First-principles data

When BaCa2SeO6 [R-3] (-2% biaxial strain in the (0001) plane) is calculated with DFT-HSE06, the calculated band gap is 4.78 eV. We ran BEEF-vdW on TiOsGa2 [F-43m] and found that its N(E) within ~0.2 eV of E_F is 0.203 states/eV per atom and its Fermi-surface average of v_F is 2.695 10⁵ m/s. We ran DFT-r2SCAN on Ag2ScF5 [Immm] (at 6 GPa) and found that its static ε_r is 8.2. We ran DFT (LDA) on tetragonal double perovskite Sr2CdWO6 [I4/m] (at 6 GPa) and found that its V/N is 12.7 A^3/atom. When ordered Sc0.5Al0.5N [Cm] (on the lattice of GaAlN2) is calculated with DFT-HSE06, the calculated band gap is 4.73 eV. When AlTlSb2 [I-42d] is calculated with r2SCAN+SOC, the V/N is 32.9 A^3/atom. We ran SevenNet-0 (machine-learned potential) on HfGeO4 [Cmmm] (remark: without LO-TO splitting) and found that its top zone-centre optical mode is 767 1/cm. We ran DFT-r2SCAN on Ca3NbO4 [P2/c] (on the lattice of Ca3VO4) and found that its N(E) within ~0.4 eV of E_F is 0.193 states/eV per atom. We ran DFT-r2SCAN on ordered Cs0.5Rb0.5TlHgS2 [P2] (+1% biaxial strain in the (001) plane) and found that its longest Hg bond length in the first coordination shell is 2.343 angstrom. We ran MACE-MPA-0 (machine-learned potential) on ordered Rb0.5K0.5SnSb [P4mm] and found that its lowest zone-center optical phonon frequency (negative if imaginary) is 41.66 1/cm. We ran DFT-r2SCAN on Cr2Mn3Al [P4/mmm] (at 10 GPa) and found that its lowest zone-center optical phonon frequency (negative if imaginary) is 144.9 1/cm. We ran DFT-r2SCAN on Na2ZrF6 [P-31m] and found that its static ε_r is 5.8. When In7N2P4As [R3m] (-0.75% uniaxial strain along [11-20]) is calculated with HISS, the V/N is 22.4 A^3/atom. When Mg2YSi2 [P4/mmm] is calculated with DFT-HSE06 (remark: without LO-TO splitting), the top zone-centre optical mode is 486 1/cm. When BN [Fmm2] (+1.8% shear strain between [001] and [010]) is calculated with DFT (LDA), the strain energy is -0.034 meV/atom and the tangential stress is -0.073 GPa. When RaBe2AsP [Cmcm] is calculated with BEEF-vdW, the m_h* (harmonic average over directions) is 0.231 m_0 and the frequency of the highest optical mode at Γ in the computed cell is 541.5 1/cm. We ran r2SCAN+SOC on purple plague (AuAl2) [Fm-3m] and found that its calculated band gap is 0.00 eV. Experimentally, AuAl2 (Fm-3m) has a band gap of 0 eV (a metal, no gap). When RuIr [P-6m2] is calculated with OFR2, the V/N is 13.8 A^3/atom. We ran DFT-HSE06 on LuAl2Si2 [P-3m1] (-1.6% biaxial strain in the (0001) plane) (remark: without LO-TO splitting) and found that its top zone-centre optical mode is 409 1/cm. We ran DFT-PBEsol on CuAu-ordered CuInS2 [P-4m2] and found that its formation energy from the elements is -0.51 eV atom⁻¹. Experimentally, CuInS2 (I-42d) has a formation enthalpy of -221.7 kJ/mol. When K2ThSnSeS3 [Pm] is calculated with r2SCAN+D3(BJ)-ATM (remark: doubtful: it includes the strain energy of another functional's geometry), the formation energy from the elements is -1.61 eV atom⁻¹. We ran GW (G0W0@HSE06) on Ga2BP3 [P3m1] and found that its calculated minimum direct energy gap is 1.979 eV. We ran DFT-PBEsol on Cu2Ga4As2Se3S [C2] and found that its polycrystalline transverse sound velocity is 2.542 km s⁻¹ and its θ_D from elastic constants is 304.5 K. We ran DFT-PBEsol on Au2SnSb [R-3m] and found that its formation energy from the elements is -0.10 eV atom⁻¹.